{"formula": "CoSi (cobalt monosilicide)", "sg": "Immm, orthorhombic", "xc": "PBEsol", "volume per atom [Å3/atom]": 11.4}
{"formula": "SnZrHfS6", "sg": "Cm, monoclinic", "xc": "r²SCAN+D3(BJ)", "formation energy from the elements [eV atom⁻¹]": -1.42}
{"formula": "AlSb", "sg": "F-43m", "case": "+1.6% biaxial strain in the (110) plane", "observed": "unstrained AlSb (zincblende, F-43m): thermal conductivity 57 W/(m K) (298 K)", "xc": "PET-OMat-S (machine-learned potential)", "average lattice thermal conductivity at 300 K [W/(m K)]": 38.84, "isotropic average of the lattice thermal conductivity tensor at 300 K in the absence of isotopic disorder [W/(m K)]": 40.48}
{"formula": "BaZnTe2O7", "sg": "Ama2", "case": "-3% biaxial strain in the (001) plane", "xc": "r²SCAN", "minimum optical phonon frequency ω_min at the Γ point (imaginary modes negative) [cm⁻¹]": 47.45}
{"formula": "AgBa2P", "sg": "R3m, rhombohedral", "xc": "HSE06", "calculated lowest direct bandgap [eV]": 1.470}
{"formula": "γ-titanium aluminide", "xc": "LDA", "remark": "without LO-TO splitting", "highest Γ-point phonon frequency [cm⁻¹]": 319}
{"formula": "CaGeCl4", "sg": "C2/m, monoclinic", "xc": "vdW-DF2", "volume per atom [Å3/atom]": 28.3}
{"formula": "TiV4O8", "sg": "C2/m, monoclinic", "xc": "r²SCAN", "remark": "not the ground state", "magnetic moment per atom [μB/atom]": 0.62}
{"formula": "TaInSr2O6", "sg": "C2/m, monoclinic", "observed": "TaInSr2O6 (P21/c): band gap 3.84 eV (powder, diffuse reflectance)", "xc": "HSE06", "calculated band gap [eV]": 5.67}
{"formula": "ScZrRuCo", "sg": "P4mm", "case": "+2.4% biaxial strain in the (100) plane", "xc": "optPBE-vdW", "density of states within about 0.2 eV of the Fermi energy [states/eV per atom]": 0.473, "Fermi velocity averaged over the Fermi surface [10⁵ m/s]": 3.175, "strain-induced change in total energy [meV/atom]": 17.33, "average in-plane stress (σxx + σyy)/2 (tensile > 0) [GPa]": 6.756}
{"formula": "Tl3PS3", "sg": "R3m, rhombohedral", "xc": "r²SCAN", "minimum optical phonon frequency ω_min at the Γ point (imaginary modes negative) [cm⁻¹]": 24.55}
{"formula": "SnZnRh", "sg": "F-43m, cubic", "xc": "PET-OMAD-S (machine-learned potential)", "remark": "without LO-TO splitting", "highest Γ-point phonon frequency [cm⁻¹]": 192}